r2SCAN+rVV10 run on Sc4AsP2Bi (P2/m) (remark: doubtful: it includes the strain energy of another functional's geometry) finished: formation energy from the elements = -1.42 eV per atom
PBEsol run on PbTi2O5 (Pmmn), at 1.5 GPa finished: atomic volume = 12.9 Å3/atom
MACE-MPA-0 (machine-learned potential) run on MnP-type PdSn finished: atomic volume = 19.9 Å3/atom [experimental value: volume = 18.74 Å³/atom (diffraction)]
r²SCAN run on CsLi3Cl4 (Cmmm) finished: highest zone-center phonon frequency of the computed cell = 308.6 cm-1
PBEsol run on BaPtCu4 (P-6m2) finished: single-crystal elastic constant C33 = 191.4 GPa, single-crystal elastic constant C44 = 48.77 GPa, direction-averaged Drude plasma frequency = 3.675 eV, bare in-plane plasma frequency ωp,ab = 3.305 eV, c-axis unscreened plasma energy = 4.321 eV, (ρλ)_avg over directions = 22.29 10⁻¹⁶ Ω m²
PBEsol run on Zn4InGaO7 (P63/mmc), +1.2% biaxial strain in the (0001) plane (remark: doubtful) finished: total (electronic + ionic) dielectric constant = 11.5
r2SCAN+SOC run on Rh2Sn3Pb (Fmm2), under 12 GPa pressure finished: atomic volume = 18.6 Å3/atom
PBEsol run on CoPS (Pmn21), -1% uniaxial strain along [100] finished: energy relative to the unstrained structure = 1.004 meV atom⁻¹, uniaxial stress (+ tensile, − compressive) = -2.465 GPa
PET-OMAD-S (machine-learned potential) run on Al2AsSb (P-4m2) finished: bulk modulus B0 = 58 GPa
r²SCAN run on Zn5S4Te (I-4m2) finished: effective mass of electrons = 0.18 m₀
r²SCAN run on SnGeO4 (I-4m2), under 15 GPa pressure finished: atomic volume = 11.2 Å3/atom
r²SCAN run on Al4P3As (R3m), (0001) biaxial strain, ε = -1% finished: energy relative to the unstrained structure = 2.643 meV atom⁻¹, mean in-plane normal stress in the tension-positive convention = -2.025 GPa
r²SCAN run on Zr4Rh4BiSb3 (P-43m) finished: effective mass of electrons = 1.58 m₀
r²SCAN run on CdZr2N (R3m) finished: atomic volume = 17.5 Å3/atom
HSE06 run on NaLi2Ce3S6 (C2/m) (remark: doubtful) finished: effective mass of electrons = 0.54 m₀
r²SCAN run on BeCu2SiS4 (I-42m) finished: formation energy from the elements = -0.72 eV per atom
PBEsol run on CGeSi4 (Cm) (remark: without LO-TO splitting) finished: top zone-centre optical mode = 723 cm-1
MACE-MPA-0 (machine-learned potential) run on TaNbW6 (P4/mmm) finished: lowest zone-centre optic mode frequency (negative when imaginary) = 125.0 cm-1
HSE06 run on Ag5H4F (R-3m) finished: calculated Eg (direct) = 0.846 eV
PBEsol run on LiYAl4 (P-3m1) finished: lowest zone-centre optic mode frequency (negative when imaginary) = 121.1 cm-1, phonon-induced electrical resistivity parallel to the basal plane at 300 K = 30.04 uOhm cm, phonon contribution to the c-axis resistivity at 300 K = 49.84 uOhm cm, λe-ph = 0.354, average distance an electron travels between collisions at 300 K = 6.182 nm
PBEsol run on Sc2SnC (R-3m) (remark: without LO-TO splitting) finished: top zone-centre optical mode = 522 cm-1
r²SCAN run on SrNa6F8 (R-3) finished: lowest zone-centre optic mode frequency (negative when imaginary) = 89.91 cm-1, mean electronic dielectric constant ε∞ = 1.871, zero-frequency electronic refractive index (directional average) = 1.368, optical anisotropy Δn (ne − no) = 0.008
rev-vdW-DF2 run on Pt2Si (I4/mmm) finished: atomic volume = 15.8 Å3/atom [experimental value: volume = 15.49 Å³/atom (diffraction)]
PBEsol run on CdZn2O3 (P63mc) finished: lowest zone-centre optic mode frequency (negative when imaginary) = 28.13 cm-1
HSE06 run on InGa2AlSb4 (I-4) finished: effective mass of electrons = 0.05 m₀
MS-PBEl run on Ca2CdZn2Te5 (I-4m2) finished: formation energy from the elements = -0.80 eV per atom
r²SCAN run on γ′-Ni3Al (Pm-3m), +2.4% biaxial strain in the (110) plane finished: net magnetic moment μ = 0.23 μ_B/atom [experimental value: unstrained Ni3Al (Pm-3m): saturation moment per atom = 0.0563 μB (magnetization measurement)]
r²SCAN run on ZrSi2 (Cmcm), at 6 GPa finished: N(E) within ~0.2 eV of EF = 0.202 states/eV per atom
r²SCAN run on Pt2ZnAl (P4/mmm) finished: atomic volume = 14.2 Å3/atom
PET-OMat-S (machine-learned potential) run on Mg3HgSe2Te2 (P3m1) (remark: without LO-TO splitting) finished: top zone-centre optical mode = 286 cm-1
HSE06 run on K2Lu4TaNbO12 (Cm) finished: calculated energy band gap = 5.26 eV
WC run on Pb2TiZrO6 (P4mm) finished: calculated energy band gap = 1.73 eV